Calculated properties

1. ordered W0.25Mo0.75N (space group No. 164), uniaxial strain ε = -1.5% along [0001]: r²SCAN density of states within about 0.2 eV of the Fermi level 0.344 states/eV per atom, energy relative to the unstrained cell 4.939 meV/atom, uniaxial stress, positive in tension -10.41 GPa
2. α-zirconium: TPSS volume 23.0 Å³ per atom; vs observed: volume 23.28 Å³/atom (diffraction)